GaBaAgF$_6$ in P312 / r2SCAN+D3(BJ) (remark: doubtful: it includes the strain energy of another functional's geometry) / E$_{form}$: -2.92 eV per atom
In2GaAlSb4 in R3m, +2% biaxial strain in the (0001) plane / DFT (PBEsol) / unit-cell edge length a: 4.570 Å / lattice parameter c: 43.32 Å / ρ$_{calc}$: 5.171 g/cm3 / average nearest-neighbor distance: 2.720 Å / smallest first-neighbour distance of indium: 2.809 Å / maximum distance from In to its first-shell neighbors: 2.829 Å
SnZrBa$_2$O$_6$ in P4/mmm, uniaxially strained by +0.5% along [100] / DFT (PBEsol) / m$_e$*: 0.31 m_0
GaInSc$_2$O$_6$ in P$\bar{3}$m1, uniaxially strained by -1.5% along [0001] / r2SCANh / calculated lowest direct bandgap: 3.325 eV
ordered Hf$_{0.5}$Zr$_{0.5}$O$_2$ in Pc / GW (G₀W₀@PBE) / calculated lowest direct bandgap: 5.767 eV
Pd$_6$TaSc in P4/mmm, +4.5% [001] uniaxial strain, lateral dimensions fixed / CHGNet 0.3.0 (machine-learned potential) / total energy per atom referenced to zero strain: 15.89 meV atom⁻¹ / uniaxial stress σ (positive in tension): 6.623 GPa
FeRuBi$_2$O$_6$ in R3, (0001) biaxial strain, ε = -0.5% / DFT (PBEsol) / largest on-site spin moment: 3.596 μB / total energy per atom referenced to zero strain: 0.451 meV atom⁻¹ / ⟨σ$_∥$⟩ (tension positive): -1.157 GPa
ordered In$_{0.5}$Al$_{1.5}$O$_3$ in R3, (0001) biaxial strain, ε = +2% / MACE-MPA-0 (machine-learned potential) / cell volume per atom: 10.0 Å³ per atom
CdI2-type magnesium bromide, (0001) biaxial strain, ε = -0.5% / PET-MAD-S 1.6+D3(BJ) (machine-learned potential) / cell volume per atom: 26.0 Å³ per atom
ZnPbSSe in P4/mmm / MACE-MPA-0 (machine-learned potential) / elastic modulus C$_{44}$: 18.87 GPa / isotropic Poisson ratio (VRH): 0.305 / aggregate compressional wave velocity V$_P$: 3.685 km s⁻¹ / transverse elastic wave velocity in the polycrystal: 1.952 km s⁻¹ / θ$_D$ from the mean sound velocity: 225.7 K
NiAs-type chromium antimonide / DFT (PBEsol) / calculated energy band gap: 0.00 eV [observed: band gap 0 eV (metallic, no gap)]
marcasite-type FeSe2 in Pnnm, +2.4% uniaxial strain along [010] / HSE06 hybrid DFT (remark: doubtful) / calculated lowest direct bandgap: 2.052 eV
Sn$_2$BiKO$_6$ in Amm2 / DFT (PBE) / m$_e$*: 0.31 m_0
Ga$_2$Y in P6/mmm, +3% [0001] uniaxial strain, lateral dimensions fixed / r2SCAN meta-GGA / average nearest-neighbor distance: 2.678 Å
bismuth oxide bromide in P4/nmm, in the unit cell of BiOCl / PBE+D3(BJ) (remark: without LO-TO splitting) / ω$_{max}$(Γ): 454 cm-1
AgNaClBr in R3m, (0001) biaxial strain, ε = +3% / DFT (PBE) / unit-cell edge length a: 4.267 Å / lattice parameter c: 19.02 Å / ρ$_{calc}$: 4.089 g/cm3 / average nearest-neighbor distance: 2.861 Å / smallest first-neighbour distance of bromine: 2.872 Å / maximum distance from Br to its first-shell neighbors: 3.078 Å
GaAuTe$_2$ in C2/m / DFT (PBE) / E$_{form}$: -0.12 eV per atom
SnCSi in P3m1 / PET-OMAD-S (machine-learned potential) / lowest optical phonon frequency at Γ (imaginary shown as negative): -273.4 cm-1
ZrMnO$_3$ in R$\bar{3}$ / DFT (PBE) / calculated lowest direct bandgap: 2.043 eV
In$_2$Al$_2$Ba$_3$ in Immm / vdW-DF-C09 / bulk elastic modulus: 30 GPa
CuLa$_4$LiO$_8$ in Cmmm / SevenNet-0+D3(BJ) (machine-learned potential) / E$_{form}$: -2.90 eV per atom
Al$_3$P$_2$As in P3m1 / HSE06@PBE / calculated lowest direct bandgap: 3.228 eV
MoWGeSi$_3$ in Cm / optB88-vdW / E$_{form}$: -0.08 eV per atom
Al4PSb3 in P-4m2, +1.5% shear strain between [001] and [110] / DFT (PBEsol) (remark: without LO-TO splitting) / ω$_{max}$(Γ): 376 cm-1